At the DFT (r2SCAN) level, RuRhGaGe2 [P-4c2] shows a volume per atom of 15.4 Å³/atom.

According to r2SCAN+U, Fe₂NaO₄ [I4̄] has a volume per atom of 14.3 Å³/atom.

According to r2SCAN+U, SrMn3O4 [I-42m] has a volume per atom of 13.8 Å³/atom.

According to DFT (PBEsol), TiThGeO₆ [Cm] has a volume per atom of 12.6 Å³/atom.

At the r2SCAN+U level, wolframite-type MoMgO₄ [P2/c] shows a volume per atom of 10.9 Å³/atom. As measured, MoMgO4 (C2/m) has a volume of 13.23 Å³/atom (293 K, diffraction).

At the r2SCAN+rVV10 level, Cd₂Li₆K₄S₇ [I4̄m2] shows a volume per atom of 21.0 Å³/atom.

At the r2SCAN+U level, MoOF₂ [P2/m] shows a volume per atom of 15.7 Å³/atom.

At the DFT (PBE) level, PdBaTe [P6₃/mmc] shows a volume per atom of 29.8 Å³/atom.

At the r2SCAN+rVV10 level, Li₁₃N₃S₂ [Amm2] shows a volume per atom of 10.7 Å³/atom.

According to DFT (r2SCAN), LuNiH3 [Cmcm] has a volume per atom of 8.6 Å³/atom.

At the r2SCAN+U level, VClF₂ [C2/c] shows a volume per atom of 17.3 Å³/atom.

At the DFT (r2SCAN) level, Zn₃Ti₂Zr₃ [P6₃/mcm] shows a volume per atom of 18.0 Å³/atom.

According to DFT (r2SCAN), Pt₂Pd₂Co [I4/mmm] has a volume per atom of 14.4 Å³/atom.

At the DFT (r2SCAN) level, SnGaEu [P6₃/mmc] shows a volume per atom of 26.7 Å³/atom. When it is measured, the volume is 26.69 Å³/atom (292 K, diffraction).

At the r2SCAN+rVV10 level, NaK₂P [P6₃/mmc] shows a volume per atom of 29.7 Å³/atom.

According to r2SCAN+rVV10, Sc₆YNCl₁₂ [R3̄] has a volume per atom of 21.3 Å³/atom.

At the DFT (r2SCAN) level, Ga₄Pt₃Ba [P4/mmm] (nonmagnetic calculation) shows a volume per atom of 19.9 Å³/atom.

According to DFT (PBE), BeF₂ [P4₂/mmc] has a volume per atom of 20.6 Å³/atom. In the lab, BeF2 (P6222) shows a volume of 12.43 Å³/atom (diffraction).

At the DFT (PBE) level, LaNiC2 [Amm2] shows a volume per atom of 14.0 Å³/atom.

According to DFT (PBE), Eu₃O₄H₂ [R3̄m] has a volume per atom of 14.2 Å³/atom.

At the DFT (r2SCAN) level, C14 Be₂Fe shows a volume per atom of 8.6 Å³/atom. In experiments on it, the volume is 8.84 Å³/atom (diffraction).

According to DFT (PBEsol), NbLaBa₂O₆ [C2/m] has a volume per atom of 15.8 Å³/atom. Experiment gives it a volume of 16.10 Å³/atom (diffraction).

At the DFT (r2SCAN) level, Al₂Nb₃N [P4₁32] shows a volume per atom of 14.5 Å³/atom.

According to r2SCAN+rVV10, Tl2Ag2SiS4 [C2/c] has a volume per atom of 23.4 Å³/atom.

At the DFT (PBE) level, NbMoB4 [P6/mmm] shows a volume per atom of 9.0 Å³/atom.

According to DFT (r2SCAN), AuPtK [Cmcm] has a volume per atom of 21.0 Å³/atom.

At the optB86b-vdW level, PbSnS2 [Pmn21] shows a volume per atom of 25.6 Å³/atom.

At the DFT (r2SCAN) level, BaBe₂BO₇P [Pc] (nonmagnetic calculation) shows a volume per atom of 10.9 Å³/atom.

According to DFT (r2SCAN), LaMg6Zn3 [P6/mmm] (no spin) has a volume per atom of 21.8 Å³/atom.

At the DFT (r2SCAN) level, La2Sb [I4/mmm] shows a volume per atom of 33.0 Å³/atom. In experiments on it, the volume is 32.32 Å³/atom (diffraction).

At the DFT (r2SCAN) level, CmBO₃ [P2₁] shows a volume per atom of 12.3 Å³/atom.

According to DFT (r2SCAN), RhAsS [Pmn21] has a volume per atom of 16.8 Å³/atom.